First-principles data

PBEsol+D3 gives orthorhombic tridymite (SiO2) [No. 20] a volume of 13 Å³/atom. Experiment gives it a volume of 15.08 Å³/atom (diffraction). r²SCAN gives HfTiSi [No. 129] a density of states within about 0.2 eV of the Fermi level of 0.747 states/eV per atom. GGA-PBEsol gives Cd2Sn2SiO8 [No. 12] (at 2.5 gigapascals) a volume of 13 Å³/atom. HSE06+D3 gives LaFCl2 [No. 160] a mean electron effective mass of 1.26 m_e. HSE06+D3 gives C10H16N2Se2 [No. 2] (at 1 gigapascals) a calculated band gap of 3.5 eV. HSEsol predicts that Ti6Sn2As [No. 189] has a density of states within about 0.2 eV of the Fermi level of 0.334 states/eV per atom. MACE-MPA-0 (machine-learned potential) predicts that NaRuO3 [No. 166] has a lowest optical phonon at the zone centre (negative if imaginary) of -228.5 cm⁻¹. LAK gives BaRa2Ga3Si3H3 [No. 146] a mean electron effective mass of 0.40 m_e. r²SCAN gives WMo2Ni2 [I4mm] (-0.8% uniaxial strain along [001]) a mean transverse strain of 0.223 %. r²SCAN gives Mg4Hg2STe5 [No. 156] (at 3 gigapascals) a density of states within about 0.4 eV of the Fermi level of 0.234 states/eV per atom. GGA-PBEsol gives Cd2STe [No. 160] a volume of 29 Å³/atom. PET-OMAD-S (machine-learned potential) gives MgMoN2 [No. 186] a volume of 11 Å³/atom. When MgMoN2 (P63/mmc) is measured, the volume is 9.68 Å³/atom (298 K, diffraction).